Calculated properties

r2SCAN gives NbMo4ReSi2 in P-4m2 a formation energy from the elements of -0.34 eV/atom.
r2SCAN gives ScCoSi2 in P63/mmc a formation energy from the elements of -0.73 eV/atom.
HSE06 predicts that Na18PtV5Cl36 in P2 has a formation energy from the elements of -1.76 eV/atom.
r²SCAN+rVV10 predicts that K5 O3 Sn1 in C2/m, #12 has a formation energy from the elements of -1.34 eV/atom.
r²SCAN+rVV10 predicts that B6 O18 Pb1 Sr6 Zr1 in R-3, #148 has a formation energy from the elements of -3.02 eV/atom.
r²SCAN+rVV10 gives Al3 Cs1 Ge1 Ir4 in P4/nmm, #129 a formation energy from the elements of -0.77 eV/atom.
r2SCAN gives Cu1 O3 Y1 in Pbcm, #57 (non-spin-polarized) a formation energy from the elements of -2.30 eV/atom.
r2SCAN predicts that Nb4 S8 Zn1 in F-43m, #216 has a formation energy from the elements of -1.20 eV/atom.
r2SCAN predicts that Al1 Mn2 Si2 in C2/m, #12 (non-spin-polarized) has a formation energy from the elements of -0.01 eV/atom.
r2SCAN gives Ti4Nb4Re4Hg3 in I4/mmm a formation energy from the elements of -0.27 eV/atom.
r2SCAN predicts that Al1 F32 Ga6 In8 Mo1 in P1, #1 has a formation energy from the elements of -2.61 eV/atom.
r²SCAN+rVV10 predicts that ThNiBN in P4/nmm has a formation energy from the elements of -1.14 eV/atom.
r2SCAN gives Co3 S4 in Fd-3m, #227 a formation energy from the elements of -0.54 eV/atom. In the lab, it shows a formation enthalpy of -347.5 kJ/mol, or -0.5145 eV/atom (linnaeite, 298 K).
HSE06 gives ZrTaN3 in Pnma a formation energy from the elements of -1.34 eV/atom.
r2SCAN predicts that Ce3Si6N11 in P4bm has a formation energy from the elements of -1.50 eV/atom.
r²SCANh gives B15 Cu16 S32 Tl1 in P-4, #81 a formation energy from the elements of -0.45 eV/atom.
r2SCAN gives K1 O2 Sb1 in C2/c, #15 a formation energy from the elements of -1.65 eV/atom.
r2SCAN predicts that Fe3 Hg1 in P42/mcm, #132 has a formation energy from the elements of 0.23 eV/atom.
r²SCAN+D4 gives Sb1 Se3 Yb1 in P21/c, #14 a formation energy from the elements of -1.06 eV/atom.
r2SCAN gives Heusler Ni2HfAl a formation energy from the elements of -0.64 eV/atom. Experiment gives it a formation enthalpy of -232.8 kJ/mol (high-temperature direct synthesis calorimetry).
r2SCAN gives pyrochlore AlF3 a formation energy from the elements of -3.87 eV/atom. In experiments on AlF3 (hexagonal, R-3c), the formation enthalpy is -1504.1 kJ/mol (298 K).
r2SCAN gives Fe1 Mg1 Si2 Te2 in C2/m, #12 a formation energy from the elements of -0.20 eV/atom.
r²SCAN+rVV10 gives F1 O2 V1 in Cc, #9 a formation energy from the elements of -2.67 eV/atom.
HSE06 predicts that N4 Si2 Ti1 in P-3m1, #164 has a formation energy from the elements of -1.23 eV/atom.
r2SCAN gives niggliite (PtSn) a formation energy from the elements of -0.61 eV/atom. In the lab, PtSn (P63/mmc) shows a formation enthalpy of -117 kJ/mol (NiAs type, 298 K).
HSEsol gives Lu17 O42 Pb2 Ta5 in C2, #5 a formation energy from the elements of -3.34 eV/atom.
HSE06 predicts that Au1 Ga5 O36 Sc18 in P-1, #2 has a formation energy from the elements of -3.17 eV/atom.
LDA gives As4 Th3 in I-43d, #220 a formation energy from the elements of -1.36 eV/atom.
r2SCAN gives Al2 O12 Pb1 Sb2 Sr3 in Pn-3m, #224 a formation energy from the elements of -2.55 eV/atom.
r²SCANh predicts that As7 Cu24 Pa1 S32 in P-42m, #111 has a formation energy from the elements of -0.38 eV/atom.
r²SCAN+U gives Co1 O10 Ta1 Ti3 in P-1, #2 a formation energy from the elements of -2.90 eV/atom.
r2SCAN gives Ir7 Ni2 Rh3 W4 in P-4m2, #115 a formation energy from the elements of -0.23 eV/atom.